Q: What does GAM give for CaY2HfP4 (P2/m)?
A: The electronic DOS in a window of about ±0.4 eV centered on the Fermi energy is 0.153 states/eV per atom.

When NiTi (P21/m) is measured, the volume is 13.69 Å³/atom (diffraction).
Task: estimate the EAM (force field) result for NiTi (P21/m) (remark: doubtful: it relaxed to a cell whose proportions differ from the given one's by over 8%).
Answer: cell volume per atom 14.2 Å³/atom

Q: What does HSE06 hybrid DFT give for the (100) surface of InMnF3 (C2/m) (21.6 Å film) (remark: not the ground state)?
A: The ionization potential is 5.88 eV.

Task: estimate the HSE06 hybrid DFT result for RbSO2H (#12).
Answer: calculated largest spacing between adjacent energy levels near the Fermi level 4.841 eV and calculated HOMO-LUMO energy gap ΔE_HL 4.841 eV

Q: What does r2SCAN meta-GGA give for a neutral missing I atom (VI) in TlMnSbI6 (#149) (27-atom cell)?
A: The mean outward relaxation of the nearest neighbours around the defect is 0.056 Å and the displacement d_max of the most displaced host atom is 2.440 Å.

Task: estimate the rVV10 result for Ti substituting for Ta in 1T-TaS2 (P-3m1) (1 in 9).
Answer: electronic DOS in a window of about ±0.4 eV centered on the Fermi energy 0.491 states/eV per atom

Q: What does DFT (PBEsol) give for V2Ru3 (#139)?
A: The electronic DOS in a window of about ±0.4 eV centered on the Fermi energy is 0.924 states/eV per atom.

Task: estimate the M08-HX result for Cd substituting for Al (CdAl) (site 1 of 2) in ScInAl2N4 (#25) (1 in 8) (remark: doubtful: the k-mesh, or the interpolation on it, may be too coarse).
Answer: calculated largest spacing between adjacent energy levels near the Fermi level 3.223 eV, total magnetization of the cell 0.250 μ_B and maximum local spin moment 0.027 μ_B

Q: What does HSE06 hybrid DFT give for Sn substituting for Al (SnAl) (site 7 of 7) in Al7As5Sb2 (#160) (1 in 21) (remark: doubtful)?
A: The calculated largest spacing between adjacent energy levels near the Fermi level is 0.567 eV, the total magnetization of the cell is 0.500 μ_B and the maximum local spin moment is 0.074 μ_B.

Q: What does DFT-LDA give for a (10-10)-oriented surface of Fr2ThI6 (#164) (14.5 Å film)?
A: The CBM depth below vacuum is 2.66 eV.

Q: What does HLE16 give for Cd substituting for In (CdIn) in Ti2Pd2InSb (#43) (1 in 4) (remark: doubtful)?
A: The total magnetization of the cell is 0.373 μ_B and the maximum local spin moment is 0.088 μ_B.

Q: What does HSE06 hybrid DFT give for Cs3Bi2 (#15)?
A: The electronic DOS in a window of about ±0.4 eV centered on the Fermi energy is 0.846 states/eV per atom.